DFT results

We ran PBEsol on the samarium indium oxide SmInO$_3$ (R$\bar{3}$) and found that its ρ is 7.37 g/cm^3. When the titanium platinum hydride TiPtH (P4/nmm) is calculated with r²SCAN, the calculated energy gap is 0.00 eV. We ran r²SCAN on the lanthanum aluminum silicide LaAlSi (P$\bar{6}$m2) (face: (0 0 1), rich: Si) and found that its surface energy γ of the energetically favored (001) termination at the silicon-rich limit is 0.92 J/m² and its WF of the (001) surface with the termination favored at the silicon-rich chemical potential limit is 4.49 eV. We ran r2SCAN+rVV10 on the (10-12) surface of Zr2SnC MAX phase (P63/mmc) and found that its workfunction is 3.42 eV. We ran r²SCAN on U2SbAs3 (P-4m2) and found that its V/N is 23.4 Å³/atom. When AgLa3O5 (Pm) is calculated with r²SCAN, the E$_f$ is -3.07 eV atom⁻¹. We ran r²SCAN on NaLi2As (P63/mmc) and found that its V/N is 20.3 Å³/atom. We ran r²SCAN on Rb2CdSiO4 (C2221) and found that its E$_f$ is -2.17 eV atom⁻¹. We ran r²SCAN on LaAgSi (I41md) and found that its ρ is 6.38 g/cm^3, its formation energy ΔE$_{cp}$ relative to the most competing phases is 53 meV atom⁻¹, its cohesive energy of the solid is 4.39 eV atom⁻¹ and its DOS(E$_F$) is 0.68 per eV per atom. We ran r²SCAN on the (0001) surface of Tb2AlC2H (R-3m) and found that its surface energy per unit area is 0.51 J/m². When a crystal of GaAs with zinc doping of 10^18.1 per cm³, thermally annealed at 500 °C following 750 °C growth at anion share 0.2 under hydrogen at 10^−2 bar is calculated with HSE (33% exact exchange) with charged-cell correction, the acceptor ionisation energy is 0.0236 eV. When the (010) surface of CaLaGe3 (Cmcm) is calculated with r²SCAN, the surface energy per unit area is 0.53 J/m². When SnSi$_2$O$_6$ (C2) is calculated with HSE06, the calculated energy gap is 5.31 eV. We ran PBE on the B2 thorium monoarsenide(211) surface and found that its workfunction is 3.30 eV. We ran r²SCAN on BaPdHg (P63/mmc) and found that its ρ is 8.50 g/cm^3, its formation energy ΔE$_{cp}$ relative to the most competing phases is -19 meV atom⁻¹, its cohesive energy of the solid is 2.83 eV atom⁻¹ and its DOS(E$_F$) is 0.38 per eV per atom. When cerium arsenide (CeAs) (Fm$\bar{3}$m) is calculated with r²SCAN (remark: the magnetic order is undecided), the maximum local moment m$_{max}$ is 0.95 μB, the magnetisation μ$_{0M}$ is 0.00 T, the magnitude of the spin polarization at the Fermi level is 0.0 % and the ferromagnetic stabilization energy relative to the lowest competing magnetic order is 0.0 meV per magnetic atom. Measurements on it find an ordered moment of 0.8 μB (for Ce). We ran VASP (PBEsol) on Ge, doped with 10^19.7 cm⁻³ Ga, grown at 900 °C with 10^−2.5 bar of hydrogen (remark: in holes, at the solubility limit) and found that its log10 of the maximum achievable doping in cm⁻³ is 20.96. We ran r²SCAN on the actinium iridium phosphide AcIr$_2$P (Cmcm) and found that its ρ is 13.78 g/cm^3, its formation energy ΔE$_{cp}$ relative to the most competing phases is 67 meV atom⁻¹, its cohesive energy of the solid is 6.24 eV atom⁻¹ and its DOS(E$_F$) is 0.33 per eV per atom. When the NV⁻ center in diamond with three Si atoms at side sites under (−1, −1, 0)% strain and with isotopic abundances of 0.5% ¹³C and 10% ²⁹Si is calculated with our DFT code (PBE, 216 sites) and PyCCE, the isotropic hyperfine coupling of ¹³C at C1 is 150 MHz, the nuclear memory count per defect centre is 0.429, the inhomogeneous spin coherence time is 3.55 µs and the spin coherence time T$_2$ is 1.88 ms. When the −0.8%-strained Pt/Co$_1$/Re$_1$/Ag$_1$ multilayer is calculated with Quantum ESPRESSO (ultrasoft), the Φ is 4.83 eV and the W$_{sep}$ of the cap is 6.72 J/m². We ran r²SCAN on PrPdSn (P-62m) (remark: 4f moments left out) and found that its net magnetization is 0.00 μ_B/atom. We ran r2SCAN+rVV10 on the lithium lanthanum phosphide Li$_3$La$_2$P$_3$ (R$\bar{3}$m) and found that its net magnetization is 0.00 μ_B/atom. When the barium aluminum germanide Ba$_2$AlGe (Pmmn) is calculated with r2SCAN+rVV10, the net magnetization is 0.20 μ_B/atom. We ran our DFT code (PBEsol) on ZrO2: monoclinic ZrO2 with 1 C and 2 Si added, and 2 Zr removed, structure 7006e9 and found that its energy difference ΔE with respect to the starting configuration is -0.55 eV.